Formula; Symmetry; System; Functional; Computed band gap [eV]; experiment
Ni₄Pt₂Fe; R-3m; -; DFT-PBE; 0.0; -
BiSb₃S₃Te₃; Cm; 2D form, 2L; PBE+D3(BJ); 0.2; -
B₂NP(11-20) surface; R3m; 7.3 Å thick layer; DFT-PBE; 0.2; -
AlCuCoTi(110) surface; P4mm; 9.9 Å thick layer; DFT-PBE; 0.0; -
ordered WSe₀.₅Te₁.₅; Pm; 2D form, 2L; DFT (r2SCAN); 0.0; -
PbCdS2; Pmn21; (100) surface, 7.7 Å film; DFT-PBEsol; 1.6; -
zinc-blende Si₀.₅Ge₀.₅(110) surface; -; H-terminated 9.9 Å slab; DFT-PBEsol; 1.0; Si0.5Ge0.5 (alloy, amorphous): optical gap = 1.45 eV (film, hydrogenated a-Si,Ge:H, about 50 at.% Ge, glow discharge, Tauc plot)
Ga2Sc3N5; C2/m; -; AM05; 1.0; -
rhombohedral Bi₂Se₃; -; -; HSE06@PBE; 0.5; band gap = 0.3 eV (rhombohedral, single crystal)
ordered Sn₀.₅Si₀.₅O₂; P-42₁m; -; HSE06@PBE; 3.6; -
NbSe₂; -; 2D form; GFN1-xTB (tight binding); 0.0; -
AlBiS₃; P3m1; 2D form, 1-layer; HSEsol; 2.2; -
Al₄AgCo; R-3m; -; AM05; 0.0; -
2H epsilon-GaSe; -; 2D form, 1-layer; r2SCAN+D3(BJ); 2.5; GaSe (monolayer, P-6m2): band gap = 3.5 eV (monolayer, film, scanning tunnelling spectroscopy)
delta′-Al₃Li(111) surface; Pm-3m; 6.9 Å thick layer; DFT-PBEsol; 0.0; -
SnGeSi2O8; Pmmm; -; HSE06@PBE; 4.0; -
BaCO3; Pnma; (001) surface, 8.9 Å film; HSE06@PBE; 4.9; -
ordered Ga₀.₅Al₀.₅Sb(11-20) surface; R3m; 8.8 Å thick layer; DFT (r2SCAN); 1.0; -
CdPbSSe(11-20) surface; R3m; 4.2 Å thick layer; BLYP; 1.9; -
YKS₂(11-20) surface; R-3m; 4.0 Å thick layer; AM05; 3.2; YKS2 (R-3m): optical gap = 4.01 eV (at room temperature, from photoluminescence excitation spectra, on an Eu-doped single crystal)
YCN; C2/m; -; DFT-PBEsol; 0.3; -
MgGeTi₂O₆; R3; -; DFT (LDA); 1.5; -
CsKCl2; Cmcm; -; HSE06@PBE; 5.9; -
ordered InSe₀.₅S₀.₅; P6₃mc; 2D form, 1-layer; r2SCAN+D3(BJ); 2.1; -
Sc₂Ge₂S₅; P-3m1; 2D form, 2L; GLLB-SC; 1.6; -
tetradymite-type Bi₂Te₂Se; R-3m; -; HSEsol; 0.6; band gap = 0.3 eV (n-type)
Si; Ia-3; (001) surface, 13.3 Å film, hydrogen-capped; LAK; 0.6; bulk Si (Ia-3): band gap = 0.03 eV (far-infrared transmission)
InHg₂(100) surface; I4/mmm; 5.5 Å thick layer; PBE+D3; 0.0; -
Ni2Cu3Al5; Cm; -; DFT (r2SCAN); 0.0; -
anatase TiO₂; -; -; optB88-vdW; 2.0; band gap = 3.2 eV (anatase, bulk value)
SnGe₂Se₃(010) surface; Cm; 4.0 Å thick layer; HSEsol; 1.6; -
orthorhombic NiTiSi; Pnma; -; DFT (LDA); 0.0; -